{"compound": "LuGaGe", "space_group": "P-6m2, No. 187", "method": "MACE-MPA-0 (machine-learned potential)", "compression modulus [GPa]": 75}
{"compound": "IrNi3GeSi3", "space_group": "Pm", "method": "PET-OMat-S (machine-learned potential)", "compression modulus [GPa]": 166}
{"compound": "cubic strontium hafnate", "method": "GGA-PBE", "compression modulus [GPa]": 161}
{"compound": "MnCdCu4Si2Se8", "space_group": "Pm, No. 6", "method": "PET-OMat-S+D3(BJ) (machine-learned potential)", "compression modulus [GPa]": 68}
{"compound": "Na6CdBr8", "space_group": "Fm-3m", "method": "r²SCAN+D3(BJ)", "compression modulus [GPa]": 21}
{"compound": "HfN (hafnium nitride)", "space_group": "P-6m2, No. 187", "method": "RPBE", "compression modulus [GPa]": 229, "expt.": "HfN (rock salt, Fm-3m): bulk modulus 306 GPa (from single-crystal elastic constants)"}
{"compound": "Fe2CoPd", "space_group": "P-6m2, No. 187", "method": "EAM (force field)", "compression modulus [GPa]": 155}
{"compound": "CuPt-ordered InGaSb2", "space_group": "R3m", "method": "SevenNet-l3i5 (machine-learned potential)", "compression modulus [GPa]": 32}
{"compound": "Co3PdGe4", "space_group": "Pm, No. 6", "method": "PET-OMat-S (machine-learned potential)", "compression modulus [GPa]": 145}
{"compound": "PbGe3Se4", "space_group": "Cm, No. 8", "method": "PET-OMat-S (machine-learned potential)", "compression modulus [GPa]": 32}
{"compound": "Fe2CoNi", "space_group": "P2/m, No. 10", "method": "EAM (force field)", "compression modulus [GPa]": 148}
{"compound": "B2 IrAl", "method": "CHGNet 0.3.0 (machine-learned potential)", "compression modulus [GPa]": 224}
{"compound": "Cd2SbTaAs4", "space_group": "Pmm2, No. 25", "method": "MACE-MPA-0 (machine-learned potential)", "compression modulus [GPa]": 51}
{"compound": "MnSe (manganese selenide)", "space_group": "I-4m2, No. 119", "method": "GGA-PBE", "compression modulus [GPa]": 49}
{"compound": "HfTaC2", "space_group": "P4/mmm", "method": "GGA-PBEsol", "compression modulus [GPa]": 301}
{"compound": "La2AlLuO6", "space_group": "Pm, No. 6", "method": "SevenNet-0 (machine-learned potential)", "compression modulus [GPa]": 98}
{"compound": "Zr3Hf3N8", "space_group": "Imm2, No. 44", "method": "GGA-PBE", "compression modulus [GPa]": 209}
{"compound": "MgCdPbGeO6", "space_group": "R3, No. 146", "method": "PET-OMat-S (machine-learned potential)", "compression modulus [GPa]": 136}
{"compound": "Li2GaAlGe2", "space_group": "R3m, No. 160", "method": "GGA-PBE", "compression modulus [GPa]": 53}
{"compound": "Al4PAs3", "space_group": "Pmm2, No. 25", "method": "GFN1-xTB (tight binding)", "compression modulus [GPa]": 68}
{"compound": "YLuO3", "space_group": "R32, No. 155", "method": "GGA-PBEsol", "compression modulus [GPa]": 154}
{"compound": "EuCoPdAl9", "space_group": "P-6m2", "method": "SevenNet-l3i5 (machine-learned potential)", "compression modulus [GPa]": 84}
{"compound": "TiTaNbC3", "space_group": "P-3m1, No. 164", "system": "P-3m1 order with 33% unlike pairs", "method": "SevenNet-0 (machine-learned potential)", "compression modulus [GPa]": 279}
{"compound": "WC-type tantalum nitride", "method": "GGA-PBE", "compression modulus [GPa]": 338, "expt.": "bulk modulus 351 GPa (powder, in situ high-pressure X-ray diffraction)"}